Calculated properties

Calculations on 193Ir Mössbauer spectroscopy of LiTl2IrCl6 [P-3m1, trigonal] with r²SCAN+rVV10 yield an Ir Mössbauer ΔE_Q of 0.18 mm/s, an iridium electric field gradient (V_zz) of 1.18 ×10²¹ V/m² and an electric field gradient asymmetry η at the iridium nucleus of 0.00. Calculations on BaAg2SnSe3S [P1, triclinic] with r²SCAN+rVV10 yield a square root of the per-axis mean-square displacement (MSD) of Ag at 0 K of 0.055 Å, a square root of the per-axis mean-square displacement (MSD) of Ba at 0 K of 0.044 Å, a square root of the per-axis mean-square displacement (MSD) of Sn at 0 K of 0.040 Å, a square root of the per-axis mean-square displacement (MSD) of Se at 0 K of 0.047 Å and a square root of the per-axis mean-square displacement (MSD) of S at 0 K of 0.057 Å. Calculations on Pd2Sb [Cmc21, orthorhombic] with r²SCAN with spin–orbit coupling (remark: The undoped crystal's own electrons and holes change the coefficient by 10 μV/K or more up to 10²¹ per cm³ at 300 K, up to 10²¹ at 600 K and up to 10²¹ at 900 K, and the second set's often at heavier doping and lower temperature too. Those values, of which some even have their sign reversed, hang on the overlap, and on giving electrons and holes the same relaxation time. HSE06 gives these bands no gap) yield a S_c (undoped, 300 K) of -8 μV/K, a S_c (undoped, 600 K) of -7 μV/K and a S_c (undoped, 900 K) of -1 μV/K. Calculations on CoAs [Pnma, orthorhombic] with r²SCAN with spin–orbit coupling yield a magneto-crystalline anisotropy energy density K_MCA of 0.031 MJ/m³ and an E_MAE of 0.0051 meV per magnetic atom. Calculations on Fe6NiPd5 [Immm] with r²SCAN with spin–orbit coupling yield a magneto-crystalline anisotropy energy density K_MCA of 0.80 MJ/m³, an E_MAE of 0.11 meV per magnetic atom, a magnetocrystalline anisotropy field μ₀H_A of 1.3 T, a magnetic hardness parameter of 0.65 and a theoretical limit of the magnetic energy product (BH)_max of 469 kJ/m³. With r2SCAN, we obtain for Nb5Cr4Mn [P4/mmm, tetragonal] an average on-site plus induced spin moment μ_s per Mn of 0.37 μB. With r²SCAN with spin–orbit coupling, we obtain for Cu2ZrSeS2 [C2/m, monoclinic] (remark: The undoped crystal's own electrons and holes change the coefficient by 10 μV/K or more up to 10¹⁸ per cm³ at 600 K and up to 10¹⁹ at 900 K, and the second set's often at heavier doping and lower temperature too. Those values hang on the gap, and on giving electrons and holes the same relaxation time. r2SCAN usually makes a gap too narrow. HSE06 gives these bands a gap of 1.23 eV) an intrinsic Seebeck coefficient at 300 K of 134 μV/K, an intrinsic Seebeck coefficient at 600 K of -26 μV/K and an intrinsic Seebeck coefficient at 900 K of -60 μV/K. Calculations on C on O's site in NiAs-type BaO [P63/mmc] with r²SCAN with HSE06 band edges yield an E_CBM - E(−1/−2) of 0.27 eV. With r2SCAN, we obtain for RbC6O2Br4 [P212121] a V/N of 20.8 Å³ per atom. Measurements on RbC6O2Br4 (P212121) find a volume of 20.20 Å³/atom (293 K, diffraction). Calculations on Hf2CoSi2 [P4/mbm, tetragonal] with r²SCAN with spin–orbit coupling yield a magneto-crystalline anisotropy energy density K_MCA of -0.48 MJ/m³ and an E_MAE of -0.23 meV per magnetic atom. Calculations on copper niobium sulfide (110) grown on gallium arsenide (110) with r²SCAN+rVV10 yield a work of separation W_sep of 0.66 J/m^2 and a potential step due to the interface dipole of 1.38 eV. With r²SCAN with spin–orbit coupling, we obtain for WCoPt2 [I4/mmm, tetragonal] an orbital magnetic moment of cobalt with spins along [0 −0.03 1] of 0.088 μB, an orbital magnetic moment of platinum with spins along [0 −0.03 1] of 0.000 μB, an orbital magnetic moment of cobalt with spins along [0 1 0.01] of 0.059 μB and an orbital magnetic moment of platinum with spins along [0 1 0.01] of 0.005 μB. With r2SCAN, we obtain for the dilute O_{P} defect in hexagonal MoP (remark: with a chemical potential of -1.42 eV for the replaced atom) a solution enthalpy referenced to the pure solute element of -0.70 eV. With r²SCAN+rVV10 with HSE06 band edges, we obtain for Li on Rb's site in Rb5LiO2Te [P4/mmm] (site 4i at 0 0.5 0.26, in the growth that favours it most) a charge-state 0 formation energy (E_F at the VB maximum) of 1.05 eV. Calculations on Ti6FeS2 [P-62m, hexagonal] with r²SCAN with spin–orbit coupling yield a local orbital moment on Fe for spin quantisation along the c axis of 0.023 μB and an orbital magnetic moment of iron with spins along the a axis of 0.020 μB. With r2SCAN, we obtain for 193Ir Mössbauer spectroscopy of FeIr [Pm-3m, cubic] an Ir Mössbauer ΔE_Q of -0.01 mm/s. With r2SCAN, we obtain for Y3IrAu2 [P4/mmm] an Au quadrupolar coupling magnitude of 5.18 MHz and a highest zero-field quadrupole resonance frequency of the Au nuclei of 2.59 MHz. Calculations on 197Au Mössbauer spectroscopy of BaAu2In5 [C2/m, monoclinic] with r2SCAN yield an Au Mössbauer ΔE_Q of 0.67 mm/s, a gold electric field gradient (V_zz) of 5.77 ×10²¹ V/m² and an electric field gradient asymmetry η at the gold nucleus of 0.80. Calculations on I41md TaAs(001) on I4/mmm VNi3(001) with r²SCAN+rVV10 (remark: the work of separation and contact potential missed their lab checks) yield a work of separation W_sep of 3.82 J/m^2 and a shortest interatomic distance across the interface of 2.34 Å. Calculations on FeOCl-type TiNI with HSE06 with spin–orbit coupling yield a Seebeck coefficient at zero doping and 900 K with 1/τ(E) ∝ DOS(E) of 13 μV/K. With r²SCAN with spin–orbit coupling, we obtain for Fe2RhCu [P4/mmm, tetragonal] a local orbital moment on Fe for spin quantisation along the c axis of 0.061 μB, a local orbital moment on Rh for spin quantisation along the c axis of 0.057 μB, a local orbital moment on Cu for spin quantisation along the c axis of 0.008 μB, an orbital magnetic moment of iron with spins along the a axis of 0.054 μB and an orbital magnetic moment of rhodium with spins along the a axis of 0.051 μB. With r2SCAN, we obtain for ScNi2Sb2 [P4/nmm] a spectral width of the hyperbolic regime of 0.00 eV. Calculations on SrMnIrGe2 [I-4m2] with r2SCAN yield an iridium electric field gradient (V_zz) of 3.33 ×10²¹ V/m², an electric field gradient asymmetry η at the iridium nucleus of 0.72, an Ir quadrupolar coupling magnitude of 65.7 MHz and a highest zero-field quadrupole resonance frequency of the Ir nuclei of 35.6 MHz. Calculations on MnFeIr2 [P4/mmm, tetragonal] with r²SCAN with spin–orbit coupling yield a local orbital moment on Ir for spin quantisation along the c axis of 0.086 μB, an orbital magnetic moment of iron with spins along the a axis of 0.098 μB and an orbital magnetic moment of iridium with spins along the a axis of 0.114 μB.